First-principles data

Au₄CoGa (space group Cmmm, no. 65) was studied in GGA-PBEsol, where its min. optical phonon freq. at Γ (imag. as negative) equals 65.36 cm⁻¹.
Within r²SCAN+D3(BJ), C₇H₉NO₆S (space group P-1, no. 2) is found to have a lattice parameter along the a axis of 5.101 Å, a lattice parameter b of 7.432 Å, a lattice parameter c of 11.78 Å, a calculated density of 1.762 g/cc, an average distance from each atom to its closest neighbor of 1.161 Å and a minimum first-shell distance around S of 1.448 Å. Experimentally, it has a = 5.206, b = 7.577, c = 11.837 Å (single crystal, 293 K, single-crystal X-ray diffraction, on the paper's own axes).
AgAlTiSe4 (space group I-4) (on the lattice of AgAlSnSe4) was studied in SCAN+rVV10, where its conduction-band effective mass equals 1.02 m_e.
CoPtPdSi₃ (space group P4mm, no. 99) was studied in MACE-MPA-0 (machine-learned potential) (remark: doubtful: it relaxed to a cell whose proportions differ from the given one's by over 8%; without LO-TO splitting), where its highest optical phonon frequency at Γ equals 331 cm⁻¹.
C₇H₁₆F₃NO₃S (space group P-1, no. 2) was studied in r²SCAN+rVV10 (remark: doubtful: the cell isn't fully relaxed), where its conduction-band effective mass equals 1.10 m_e.
Within GGA-PBEsol, μ-Nb₆Co₇ (space group R-3m, no. 166) (under uniaxial strain of -1% in the [0001] direction) is found to have an atomic volume of 13.1 Å3/atom.
Within GGA-PBEsol, titanium monoselenide (TiSe) (space group Pnma, no. 62) is found to have an enthalpy of formation of -1.21 eV atom⁻¹. Measurements on TiSe (phase not stated) find a formation enthalpy of -1.15 eV/atom (298.15 K, provisional value, uncertainty 42 kJ/mol, phase homogeneity range uncertain, calorimetry).
Within DFT-LDA, Nb₂V₃Fe (space group R-3m, no. 166) (-0.8% isotropic strain within the (0001) plane) is found to have a calculated bandgap energy of 0.00 eV.
C₆HF₅O (space group Cc, no. 9) (-3% axial strain along [100] at fixed cross-section) was studied in PET-OMat-S+D3(BJ) (machine-learned potential), where its elastic strain energy equals 0.727 meV/atom and its uniaxial tensile stress (negative in compression) equals -0.705 GPa.
CaLa2TiP4 (space group P2/m) was studied in HSE, where its calculated bandgap energy equals 0.00 eV.
manganese aluminum (MnAl) (space group Pm-3m, no. 221) ((110)-plane biaxial strain: +1%, cell clamped out of plane) was studied in DFT-LDA, where its mean density of states in a window of roughly ±0.2 eV centred on EF equals 1.222 states/eV per atom, its Fermi velocity averaged over the Fermi surface equals 2.281 10⁵ m/s, its electron spin polarization in an energy window around EF equals -73.39 % and its largest local spin magnetic moment μ_spin equals 1.904 μ_B. Experimentally, unstrained MnAl (τ, P4/mmm) has an ordered moment of 1.94 μB (for Mn).
Within GLLB-SC, Ba₃SSe₂ (space group Immm, no. 71) (under +3% shear between [001] and [100]) is found to have a hole effective mass (harmonic mean over directions) of 0.615 m_e.
indium(III) telluride (In₂Te₃) (space group I4₁md, no. 109) was studied in r²SCAN, where its enthalpy of formation equals -0.44 eV atom⁻¹. Experimentally, In2Te3 (ZnS type, F-43m) has a formation enthalpy of -199 kJ/mol (298 K).
ZrNi₂Ge (space group P6₃/mmc, no. 194) was studied in RPA@r²SCAN, where its enthalpy of formation equals -0.62 eV atom⁻¹.
CoMn₂NbO₆ (space group P1, no. 1) was studied in TM, where its magnetic moment per atom equals 0.20 μB per atom.
Within GGA-PBEsol, TiTcPtAl (space group F-43m, no. 216) (remark: doubtful: the gap is so narrow that the bands may be crossed or inverted) is found to have a calculated min. direct gap of 0.085 eV.